{"formula": "Ti3Cd2", "sg": "R-3m", "case": "on the lattice of Ti3Al2", "xc": "DFT-PBEsol", "remark": "without LO-TO splitting", "highest zone-center phonon [cm⁻¹]": 263}
{"formula": "CdPbSnSe2Te", "sg": "Imm2", "xc": "DFT-HSE06", "remark": "doubtful", "computed band gap [eV]": 0.40}
{"formula": "BaMgAlSn2", "sg": "I-4m2", "case": "+0.75% shear strain between [001] and [100]", "xc": "DFT-r2SCAN", "density of states within about 0.2 eV of the Fermi level [states/eV per atom]": 0.387, "energy relative to the unstrained cell [meV/atom]": 0.087, "shear stress [GPa]": 0.126}
{"formula": "Fe2P2O7", "sg": "C2/m", "xc": "rev-vdW-DF2+U", "largest spin moment on one atom [μB]": 3.836}
{"formula": "Mg2SeTe", "sg": "R-3m", "xc": "DFT (LDA)", "formation energy [eV per atom]": -1.04}
{"formula": "Li2AuGe", "sg": "F-43m", "xc": "CHGNet 0.3.0 (machine-learned potential)", "volume [Å³ per atom]": 15.4, "experiment": "volume = 14.68 Å³/atom (diffraction)"}
{"formula": "Ca2Ag3Sn", "sg": "R-3m", "xc": "DFT-r2SCAN", "phonon-limited resistivity at 300 K [μΩ cm]": 22.5}
{"formula": "In4S2TeSe3", "sg": "P1", "xc": "DFT-PBEsol", "electron effective mass [electron masses]": 0.11}
{"formula": "Ti2MoPd", "sg": "Fm-3m", "xc": "PET-OMAD-S (machine-learned potential)", "volume [Å³ per atom]": 15.0}
{"formula": "MgHgPb2P4", "sg": "I-4", "xc": "PBEsol+D3(BJ)", "formation energy [eV per atom]": 0.15}
{"formula": "In3Al2AsSb4", "sg": "R3m", "case": "at 2 GPa", "xc": "DFT-r2SCAN", "remark": "doubtful: the gap is so narrow that the bands may be crossed or inverted", "computed band gap [eV]": 0.10}
{"formula": "TiPdSn", "sg": "P63/mmc", "xc": "optB88-vdW", "formation energy [eV per atom]": -0.50}